RPBE gives ZnAl2ZrN4 (space group Pm) a theoretical energy band gap of 2.49 eV.
r2SCAN+rVV10 gives Ba3 Fe2 O5 Te1 (space group P4/mmm) a theoretical energy band gap of 0.00 eV.
B3PW91 gives 2H-tungsten(IV) telluride (space group P6_3/mmc) a theoretical energy band gap of 1.72 eV. Measurements on WTe2 (6-layer polytype, Pmn21) find a band gap of 0.03 eV (film, doped, 2 layers, 10 K, ARPES).
HSE06@PBE predicts that Ga2PAs (space group P3m1) (+3% biaxial strain in the (0001) plane) has a theoretical energy band gap of 1.24 eV. When unstrained GaP0.5As0.5 (alloy, F-43m) is measured, the band gap is 2.05 eV.
PBE+D3(BJ) predicts that Ga3AlP4 (space group Pmm2) (-3% uniaxial strain along [001], other dimensions held) has a theoretical energy band gap of 1.38 eV.
DFT (PBE) predicts that Cu1 O6 Pb2 Tl2 (space group I4/mmm) has a theoretical energy band gap of 0.00 eV.
DFT (PBE) predicts that Mo2 Nb1 O8 Ti1 (space group Pmmm) has a theoretical energy band gap of 0.00 eV.
HSE06@PBE predicts that a sheet of ordered MoS0.5Se1.5 (uniaxially strained by +3.2% along a shortest lattice vector, transverse dimensions unchanged) has a theoretical energy band gap of 1.96 eV.
hybrid DFT (HSE06) predicts that Bi1 K1 La1 O6 Ta1 (space group P4mm) has a theoretical energy band gap of 2.93 eV.
DFT-LDA predicts that C5 Ge3 Si4 Sn4 (space group P3m1) ((0001) in-plane biaxial strain of +1.2%) has a theoretical energy band gap of 0.00 eV.
HSE06@PBE gives Li2TaNbO6 (space group C2) (-0.75% biaxial strain in the (001) plane) a theoretical energy band gap of 5.76 eV.
DFT (PBE) gives Ni1 Ru3 (space group Pmmm) ((001) in-plane biaxial strain of +1%) a theoretical energy band gap of 0.00 eV.
DFT (PBEsol) gives ordered CdSe0.2Te0.8 (space group R3m) a theoretical energy band gap of 0.32 eV. Measurements on CdSe0.2Te0.8 (alloy, F-43m) find a band gap of 1.43 eV (photoluminescence).
DFT (PBE) predicts that thallium gallium ditelluride (space group I4/mcm) (under uniaxial strain of -4.5% in the [001] direction, other dimensions fixed) has a theoretical energy band gap of 0.38 eV. Experimentally, unstrained TlGaTe2 (I4/mcm) has a band gap of 0.84 eV (thermal gap from electrical transport).
r2SCAN+D3(BJ)-ATM gives hafnium(IV) silicate (space group P-6m2) (+2% biaxial strain parallel to (10-10), zero out-of-plane strain) a theoretical energy band gap of 5.25 eV. In experiments on unstrained HfSiO4 (amorphous), the band gap is 6.0 eV.
DFT (PBEsol) predicts that Cu1 Ga1 S4 Zn2 (space group I-42m) (uniaxially strained by -1.5% along [001]) has a theoretical energy band gap of 1.30 eV.